formula	symmetry	system	functional	remark	result	experimental value
Co₃Ni₂O₈	Imm2, No. 44	(001) surface plane	DFT-r2SCAN	may be polar	surface energy σ 1.00 J/m^2	-
In₃Mg₂Na₃	P6̄2m, No. 189	-	r2SCAN+rVV10	-	elongation of the equilibrium crystal habit 1; flatness of the Wulff construction 1.227; fraction of the Wulff shape covered by the predominant {hkl} family 47 %; average surface energy of the equilibrium crystal shape 0.54 J/m^2; E_f of a 5 nm nanoparticle -0.037 eV/atom; Wadell sphericity of the Wulff polyhedron 0.95	-
LiSc2Rh3	P4/mmm	-	DFT-r2SCAN	-	compression modulus 132 GPa	-
Al₂Si₄W₃	C2, No. 5	(001) surface plane	the study of adsorption in HSE06+D4 (starting from r2SCAN's structures)	-	O adsorption energy (HSE06+D4) -1.36 eV	-
Mo₁₂O₄₈PbZn₁₁	C2, No. 5	-	DFT-HSE06	-	V/N 12.6 Å3/atom	-
AlB2-type B₂Ta	-	(101̄1) surface plane	the study of adsorption in BEEF-vdW (on RPBE's structures)	-	BEEF-vdW ensemble uncertainty in the O adsorption energy 0.17 eV	-
In₂Mg₆N	P4/mmm, No. 123	beryllium at an interstitial site (Beᵢ)	DFT-r2SCAN	with the framework broken	binding energy Eb of one inserted Be atom -1.70 eV	-
Th₂Tl	I4/mcm, No. 140	(101) surface plane	DFT-PBEsol	-	work function Φ 3.40 eV	-
Ga₃InN₄	Cm, No. 8	-	G₀W₀@r2SCAN	-	theoretical Eg^G₀W₀ 2.35 eV	Ga3InN4 (alloy, P63mc): band gap 2.55 eV (film, 105 nm, 295 K, optical transmission)
O₆TiZr₂	Pbcn, No. 60	-	r2SCAN+rVV10	-	modulus of rigidity 85 GPa; Young's modulus of elasticity 222 GPa	-
MgGeAs2	I-42d	-	DFT-HSE06	-	formation energy of the most stable exchange antisite pair 1.29 eV	-
RhRuS₄	P2₁/c, No. 14	-	DFT-r2SCAN	-	ΔHf -0.58 eV/atom	-